First-principles data

1. CsRbPb2Br6 (space group P4/mmm): revTPSS electron effective mass 0.22 m_e
2. W3MoS8 (space group Imm2): GFN1-xTB (tight binding) (remark: doubtful: it relaxed to a cell whose proportions differ from the given one's by over 8%) volume 17 Å³/atom
3. Hf4Mn intermetallic (space group Ibam), ε_biax = +0.5% in the (001) plane: GGA-PBEsol magnetic moment 0.1 μB/atom
4. magnesium aluminum bismuth oxide Mg2AlBiO6 (space group R3): HSE volume 11 Å³/atom
5. Pt5NiAg4 (space group P4/mmm): WC density of states within about 0.2 eV of the Fermi level 0.791 states/eV per atom, spin polarisation near the Fermi level -20.79 %, largest spin moment on one atom 0.820 μB
6. Co6GaAl5 intermetallic (space group Cmmm), ε_biax = +1% in the (001) plane: HISS density of states within about 0.4 eV of the Fermi level 0.245 states/eV per atom
7. PtFePdNi (space group P2/m): PBEsol+SOC magnetic moment 1.1 μB/atom
8. barium strontium rhodium silicide BaSrRhSi (space group R3m): GGA-PBEsol volume 33 Å³/atom
9. Mg4HfAg5 intermetallic (space group P4/mmm): PET-OMat-S (machine-learned potential) volume 19 Å³/atom
10. CoPt6Sn intermetallic (space group P4/mmm): N12 density of states within about 0.2 eV of the Fermi level 1.130 states/eV per atom, spin polarisation near the Fermi level -31.30 %, largest spin moment on one atom 1.996 μB
11. Co3Ag4Cu (space group P2/m), +1.5% biaxial strain in the (001) plane: EAM (force field) energy relative to the unstrained cell 4.664 meV/atom, mean in-plane stress, positive in tension 3.331 GPa
12. zinc lead mercury selenide ZnPbHg6Se8 (space group Pm): GGA-PBEsol formation energy -0.2 eV/atom
13. barium zirconium tin oxide Ba2ZrSnO6 (space group P4/mmm): SCAN lowest optical phonon at the zone centre (negative if imaginary) 83.57 cm⁻¹
14. rubidium ruthenium oxide RbRuO3 (space group R-3m): r²SCAN lattice constant a 5.401 Å, lattice constant c 18.14 Å, density 5.099 g/cm³, mean distance to the nearest neighbour 2.143 Å
15. silver tin indium telluride AgSn2InTe4 (space group P2/m): rMS-RPBEl density of states within about 0.2 eV of the Fermi level 0.400 states/eV per atom
16. Ca5MgTe5S (space group Cm), ε_biax = -1.5% in the (100) plane: r²SCAN hole mass (harmonic mean over directions) 0.416 m_e, energy relative to the unstrained cell 3.590 meV/atom, mean in-plane stress, positive in tension -1.262 GPa
17. chromium platinum nickel phosphide CrPt4NiP (space group P4/mmm): BEEF-vdW volume 15 Å³/atom
18. Ir7Sn (space group Fm-3m), +2.4% uniaxial strain along [110]: GGA-PBEsol density of states within about 0.2 eV of the Fermi level 0.827 states/eV per atom, energy relative to the unstrained cell 11.30 meV/atom, uniaxial stress, positive in tension 10.06 GPa
19. lutetium palladium boride Lu2Pd5B4 (space group Fmmm): SOGGA11 formation energy -0.4 eV/atom
20. Pd2Au3In2 intermetallic (space group C2/m): DFT-LDA density of states within about 0.2 eV of the Fermi level 0.290 states/eV per atom
21. Mn3Co4Al intermetallic (space group Cmmm), ε_biax = +1.5% in the (001) plane: r²SCAN magnetic moment 1.5 μB/atom
22. YB6 (space group Pm-3m): HSE elastic constant C33 485.4 GPa, elastic constant C44 41.72 GPa, Poisson's ratio (Hill average) 0.288, longitudinal speed of sound in a polycrystal 8.938 km/s, transverse speed of sound in a polycrystal 4.880 km/s, elastic Debye temperature 759.4 K [lab value: Debye temperature = 706 K (CaB6-type cubic, single crystal, calorimetric, low-temperature specific heat)]
23. C5H10F6N2O4S2 (space group P21/c): SevenNet-0+D3(BJ) (machine-learned potential) volume 10 Å³/atom [lab value: volume = 11.18 Å³/atom (133 K, diffraction)]
24. MgHfNi4 (space group F-43m), -3.6% biaxial strain in the (001) plane, other dimensions held: r²SCAN density of states within about 0.2 eV of the Fermi level 0.592 states/eV per atom, energy relative to the unstrained cell 45.13 meV/atom, mean in-plane stress, positive in tension -16.73 GPa